Simulation summary

## K₂TaBr₆ (Fm3̄m), uniaxial strain ∥ [110]: +2.4%
r2SCAN+SOC results
calculated VBM–CBM gap: 0.00 eV

## HfZrTi₆Mn₄ (I4/mmm), 5 GPa
r²SCAN results
calculated VBM–CBM gap: 0.00 eV

## K2NaLaF6 (I4/m), +1.5% biaxial strain in the (001) plane, other dimensions held
HSE results
calculated VBM–CBM gap: 8.10 eV

## Nb₂W₃Sn (Cmmm), fixed V₂W₃Sn cell
GGA-PBEsol results
calculated VBM–CBM gap: 0.00 eV

## cubic perovskite PbMoO₃
HSE results
calculated VBM–CBM gap: 0.00 eV

## B2 CoFe (Pm-3m), +0.8% uniaxial strain along [001]
HSE12s results
calculated VBM–CBM gap: 0.00 eV
observed: unstrained CoFe (phase not stated): band gap 0 eV (metallic, no gap)

## Pb₄GaTaO₈ (Cmmm), 2 GPa
GGA-PBEsol results
calculated VBM–CBM gap: 1.65 eV

## Sn4C2TeSe (P-6m2), at 9 GPa
HSE results
calculated VBM–CBM gap: 0.00 eV

## C₄H₂₀Cl₆Ir₂O₆ (P1̄)
rev-vdW-DF2 results
calculated VBM–CBM gap: 1.99 eV

## manganese monogermanide (P6/mmm)
HSEsol results
calculated VBM–CBM gap: 0.00 eV
observed: MnGe (P213): band gap 0 eV (a metal, no gap)

## HfZr₂PtSe₈ (P2/m)
DFT-LDA results
calculated VBM–CBM gap: 0.32 eV

## W₂Co₃Ag₃ (Amm2), 5 GPa
r²SCAN results
calculated VBM–CBM gap: 0.00 eV